First-principles data

According to r2SCAN, a neutral native Cd interstitial in MgCd₂Se₃ (magnesium cadmium selenide) (Cm, #8) (24-atom simulation cell) has a calculated max. energy gap near E_F of 0.849 eV and a calculated energy separation between the highest filled and lowest empty states of 0.000 eV.
According to HSE06, a neutral missing Cd atom (site 2 of 2) in Cd₂HgZnS₄ (cadmium mercury zinc sulfide) (P1, #1) (32-atom simulation cell) has a calculated max. energy gap near E_F of 1.744 eV and a calculated energy separation between the highest filled and lowest empty states of 0.000 eV.
According to HISS, B substituting for Ga (site 1 of 4) in InGa4AlP6 (C2) (1 in 12) has a calculated max. energy gap near E_F of 2.466 eV and a calculated energy separation between the highest filled and lowest empty states of 2.466 eV.
According to r2SCAN+rVV10, Ga substituting for Ni in NiC4N6 (P42/mnm) (1 in 4) has a calculated max. energy gap near E_F of 1.675 eV and a calculated energy separation between the highest filled and lowest empty states of 0.000 eV.
At the B1WC level, a neutral P-on-N antisite in Ga4NP3 (P3m1) (32-atom cell) (remark: doubtful: the k-mesh, or the interpolation on it, may be too coarse) shows a calculated max. energy gap near E_F of 0.362 eV and a calculated energy separation between the highest filled and lowest empty states of 0.362 eV.
According to HSE06, Cl substituting for Se (site 3 of 7) in Zn8SSe7 (P3m1) (1 in 21) (remark: doubtful: the k-mesh, or the interpolation on it, may be too coarse) has a calculated max. energy gap near E_F of 1.963 eV.
At the DD-r2SCANH level, Li₂MgBr₄ (lithium magnesium bromide) (Cmmm, #65) shows a calculated max. energy gap near E_F of 7.470 eV and a calculated energy separation between the highest filled and lowest empty states of 7.470 eV.
According to LC-ωPBE, a Lu substitutional on Sc in BaSc₂O₄ (barium scandium oxide) (I4₁/amd, #141) (1/8 substitution) has a calculated max. energy gap near E_F of 10.15 eV and a calculated energy separation between the highest filled and lowest empty states of 10.15 eV.
When undoped V2O5 (orthorhombic Pmmn) is measured, the optical gap is 2.11 eV (powder, 300 K, UV-vis diffuse reflectance). At the r2SCAN0 level, a Mn substitutional on vanadium in shcherbinaite (V₂O₅) (25% Mn substitution) (remark: doubtful) shows a calculated max. energy gap near E_F of 3.196 eV.
At the r2SCANh level, Ag2ZnSiO4 (Pc) shows a calculated max. energy gap near E_F of 1.923 eV and a calculated energy separation between the highest filled and lowest empty states of 1.923 eV.
At the HSE12 level, a Se substitutional on Te in Mo₂S₃Te (P3̄m1, #164) (1/6 substitution) shows a calculated max. energy gap near E_F of 0.882 eV and a calculated energy separation between the highest filled and lowest empty states of 0.882 eV.
According to HSE06+D3(BJ), a neutral missing In atom (site 7 of 8) in In₈TeS₂Se₅ (P3m1, #156) (48-atom simulation cell) (remark: doubtful: the run may have ended in a false, metastable or unconverged electronic or spin state) has a calculated max. energy gap near E_F of 0.803 eV and a calculated energy separation between the highest filled and lowest empty states of 0.000 eV.
Measurements on SrTaNO2 (perovskite, I4/mcm) find an optical gap of 2.1 eV (powder, 298 K, diffuse reflectance onset). According to HSE06, SrTaNO₂ (P4mm, #99) has a calculated max. energy gap near E_F of 2.622 eV and a calculated energy separation between the highest filled and lowest empty states of 2.622 eV.
Experimentally, ZnSnO3 (phase not stated) has a band gap of 3.5 eV (1e+20 carriers per cm³). At the HSE06 level, a Ge substitutional on Sn in ZnSnO₃ (zinc tin oxide) (R32, #155) (25% Ge substitution) shows a calculated max. energy gap near E_F of 3.182 eV and a calculated energy separation between the highest filled and lowest empty states of 3.182 eV.
At the HSE06 level, an In substitutional on Cd in BaCdOSe (P6₃mc, #186) (1/8 substitution) (remark: doubtful: the k-mesh, or the interpolation on it, may be too coarse) shows a calculated max. energy gap near E_F of 1.768 eV.
At the HISS level, a N substitutional on O (site 1 of 2) in Ca₅VO₆ (calcium vanadium oxide) (C2/m, #12) (1/24 substitution) (remark: not the ground state) shows a calculated max. energy gap near E_F of 3.522 eV, a calculated energy separation between the highest filled and lowest empty states of 3.522 eV, a total magnetization of the cell of 11 μB and a maximum local spin moment of 2.499 μB.
According to HSE12, a Br substitutional on I in a sheet of AcPtI (actinium platinum iodide) (5.56% Br substitution) (remark: doubtful: the step to a band edge, which was taken from another method's bands, may not hold here) has a calculated max. energy gap near E_F of 1.126 eV and a calculated energy separation between the highest filled and lowest empty states of 1.126 eV.
As measured, undoped GeSe2 (amorphous) has an optical gap of 2.1 eV (298 K). According to r2SCAN, a S substitutional on Se in GeSe₂ (I4̄2d, #122) (1/32 substitution) has a calculated max. energy gap near E_F of 2.007 eV and a calculated energy separation between the highest filled and lowest empty states of 2.007 eV.
At the HSE06 level, AlB₃As₄ (R3m, #160) shows a calculated max. energy gap near E_F of 0.767 eV and a calculated energy separation between the highest filled and lowest empty states of 0.767 eV.
According to r2SCAN+D3(BJ)-ATM, a C substitutional on N (site 3 of 4) in Ga₃N₂P (Cm, #8) (1/12 substitution) has a calculated max. energy gap near E_F of 0.425 eV and a calculated energy separation between the highest filled and lowest empty states of 0.000 eV.
When undoped In2Ge2O7 (C2/m) is measured, the band gap is 4.43 eV. According to HSE06, a P substitutional on O (2-fold site) in In₂Ge₂O₇ (Fd3̄m, #227) (1/28 substitution) has a calculated max. energy gap near E_F of 0.415 eV, a total magnetization of the cell of 1 μB and a maximum local spin moment of 0.306 μB.
According to revM06, W substituting for Nb in Cs2AgNbSe4 (Fddd) (1 in 4) (remark: doubtful: the run may have ended in a false, metastable or unconverged electronic or spin state) has a calculated max. energy gap near E_F of 2.268 eV, a calculated energy separation between the highest filled and lowest empty states of 0.000 eV and a maximum local spin moment of 0.832 μB.
At the HSE06 level, NaCuZr2F11 (P-1) (remark: doubtful) shows a calculated max. energy gap near E_F of 5.097 eV.
At the LDA level, a neutral missing As atom (next to 4 Al) in InAl₃P₂As₂ (Amm2, #38) (32-atom simulation cell) (remark: doubtful: the moment doesn't fit the electron count, so bands are partly filled on this k-mesh) shows a calculated max. energy gap near E_F of 0.397 eV and a calculated energy separation between the highest filled and lowest empty states of 0.000 eV.